DFT (LDA) gives YSc2AlN4 [Cm] (-0.75% biaxial strain in the (100) plane) (remark: doubtful: the gap is so narrow that the bands may be inverted) a hole mass (harmonic mean over directions) of 0.546 m_e.

DFT (r2SCAN) gives diplatinum silicide [P6₃/mmc] (at 20 GPa) a volume of 13.6 Å³ per atom. Experimentally, Pt2Si (I4/mmm) at ambient pressure has a volume of 15.49 Å³/atom (diffraction).

GFN1-xTB (tight binding) predicts that ordered Si₀.₅Ge₀.₅ [P6̄m2] (remark: without LO-TO splitting) has a highest zone-center phonon frequency of 380 cm⁻¹. As measured, Si0.5Ge0.5 (diamond-type random alloy, Fd-3m) has a highest zone-centre phonon of 490 cm⁻¹ (film, 300 K, Raman scattering).

DFT (PBEsol) predicts that In₃Au₂Sb [R3m] (-0.75% biaxial strain in the (0001) plane) has a volume of 23.8 Å³ per atom.